We ran RPBE on the (11-20) face of trigonal BaSi2 (film thickness 10.2 Å) (remark: doubtful: it includes the strain energy of another functional's geometry) and found that its surface energy is 0.3 J/m2.
When a (11-20) film of CdAu (roughly 8 Å in thickness, outermost Cd sites occupied by Li) is calculated with PBEsol (remark: doubtful), the density of states within about 0.2 eV of the Fermi level is 0.353 states/eV per atom.
We ran LDA on a sheet of TaHfSe4 [C2/m] (2 monolayers) and found that its work function is 5.0 eV.
When Mo substituting for Nb in YNbO4 [P2/c] (1 in 4) is calculated with r2SCAN, the net spin moment of the cell is 1 μB and the largest spin moment on one atom is 0.802 μB.
When monoclinic GaAlO3 is calculated with PBEsol, the highest zone-centre vibration of the computed cell is 780.0 cm⁻¹ and the energy of mixing from Ga2O3 and Al2O3 in the C2/m structure is 22.95 meV/atom.
When the (100) face of Al2InPAs2 [I-4m2] (film thickness 4.1 Å) is calculated with revTPSS, the electron affinity is 3.7 eV.
When Te substituting for Se (site 2 of 2) in WSSe [P-6m2] (1 in 16) is calculated with r2SCAN+D3(BJ), the lattice constant a is 3.236 Å, the lattice constant c is 25.64 Å, the mean distance from the doped site to its 3 nearest neighbours is 2.691 Å and the change in volume per atom is 0.901 %.
When PtRhRu2 [Pmm2] is calculated with PET-MAD-S 1.6 (machine-learned potential), the formation energy is 0.1 eV/atom.
When the neutral point defect In_{i} in Al2GaInSe6 [R3] (30-atom cell, chemical potentials of the pure elements) is calculated with PBE+D3(BJ) (remark: doubtful: it includes the strain energy of another functional's geometry), the formation energy is 1.3 eV.
When the (110) face of rocksalt SrS (film thickness 6.4 Å) is calculated with PBE0@PBE, the electron affinity is 1.8 eV.
When bulk GeO2 (rutile, P42/mnm) is measured, the band gap is 4.68 eV (10 K, optical absorption). We ran HSE06@PBE on the (110) face of tetragonal GeO2 (film thickness 6.3 Å) and found that its theoretical smallest direct gap is 3.356 eV.
We ran LDA on a sheet of AlBN2 and found that its ionization energy is 5.5 eV.
When BiGaFeMn [Pmn21] is calculated with PBEsol, the lattice constant a is 4.111 Å, the lattice constant b is 6.027 Å, the lattice constant c is 5.297 Å, the density is 9.854 g/cm³, the mean distance to the nearest neighbour is 2.545 Å and the shortest distance between two atoms is 2.446 Å.
We ran PBE+D3(BJ) on a sheet of MoSSe [P-3m1] (4 monolayers) and found that its ionization energy is 5.3 eV.
As measured, CrLuO3 (Pnma) has a = 5.502, b = 7.481, c = 5.179 Å (orthorhombic perovskite (GdFeO3 type), 295 K, Pnma setting, neutron powder diffraction, on the paper's own axes). We ran PBEsol on perovskite CrLuO3 (remark: not the ground state) and found that its lattice constant a is 5.494 Å, its lattice constant b is 7.426 Å, its lattice constant c is 5.123 Å, its density is 8.738 g/cm³, its mean distance to the nearest neighbour is 2.010 Å and its shortest distance between two atoms is 1.968 Å.
We ran PBE+D3 on a neutral Sb vacancy (site 2 of 2) in Bi2Sb2Se3Te3 [Cm] (30-atom cell) (remark: doubtful) and found that its net spin moment of the cell is 0.000 μB and its largest spin moment on one atom is 0.000 μB.
When the (10-10) face of ZrN [P63/mmc] (film thickness 5.5 Å) is calculated with PBEsol, the mean distance to the nearest neighbour is 2.189 Å, the distance between the film's outermost nuclei is 4.047 Å and the shortest distance between two atoms is 2.169 Å.
We ran HSE03 on ScInN2 [R-3m] and found that its theoretical smallest direct gap is 3.539 eV.
When the (10-10) face of Ta2HfC3 [P-3m1] (film thickness 5.5 Å) is calculated with PBE, the mean distance to the nearest neighbour is 2.045 Å, the distance between the film's outermost nuclei is 4.341 Å and the shortest distance between two atoms is 1.987 Å.
We ran PBEsol on the (11-20) face of α-GaAgO2 [R-3m] (film thickness 6.0 Å) and found that its ionization energy is 5.4 eV.
When the (010) face of marcasite-type RuAs2 [Pnnm] (film thickness 12.3 Å) is calculated with PBE, the theoretical smallest direct gap is 0.384 eV.
When the (110) face of NaRbHI [P4mm] (film thickness 9.2 Å) is calculated with PBE+D3(BJ), the theoretical smallest direct gap is 3.294 eV.
When the point defect Ir_{Co} (14-fold site) in Co3Ru2Si5 [P4/mmm] (1/12 substitution) is calculated with PBEsol, the lattice constant a is 2.876 Å, the lattice constant c is 13.74 Å, the mean distance from the doped site to its 14 nearest neighbours is 2.639 Å and the change in volume per atom is 1.383 %.
When the neutral point defect H_{i} in BN [Fmm2] (24-atom supercell at +0.75% (010) epitaxial strain) is calculated with MS2 (remark: doubtful: the moment doesn't fit the electron count, so bands are partly filled on this k-mesh), the net spin moment of the cell is 0.642 μB and the largest spin moment on one atom is 0.022 μB.
When SnSi2N4 [P21/m] is calculated with HSE06@PBE, the theoretical smallest direct gap is 3.779 eV.
We ran MACE-MPA-0 (machine-learned potential) on the point defect Si_{N} (site 2 of 3) in B4N3P [Cm] (1/12 substitution) and found that its substitution energy is 4.3 eV.
Measurements on Mg0.5Zn0.5O (alloy) find a band gap of 4.5 eV (film, metastable solid solution). When ordered Mg0.5Zn0.5O [R3m] (biaxially strained by +3% in the (0001) plane ({111} in cubic notation)) is calculated with PBEsol0, the theoretical widest gap near the Fermi level is 3.786 eV and the theoretical gap between filled and empty levels is 3.786 eV.
We ran PBE0@PBE on the (0001) face of phenacite-type Ge3N4 (film thickness 7.7 Å) and found that its theoretical band gap is 2.7 eV.
When the neutral point defect Va_{Al} in ordered In0.5Al0.5N [P3m1] (36-atom cell, chemical potentials of the pure elements) is calculated with WC (remark: doubtful: it includes the strain energy of another functional's geometry), the formation energy is 8.5 eV.
We ran LDA (VWN) on the (100) surface of Al2Cu [C2/m] (6.7 Å film) (remark: doubtful: it includes the strain energy of another functional's geometry) and found that its surface energy is 1.1 J/m2.
When the point defect Ga_{Si} in ordered Sn0.5Si0.5O2 [Cmmm] (x_Ga = 25%) is calculated with r2SCAN, the theoretical widest gap near the Fermi level is 2.891 eV and the theoretical gap between filled and empty levels is 0.000 eV.
When the point defect Al_{Pb} in A15 PbNb3 (1/8 substitution) is calculated with MACE-MPA-0 (machine-learned potential), the substitution energy is -1.3 eV.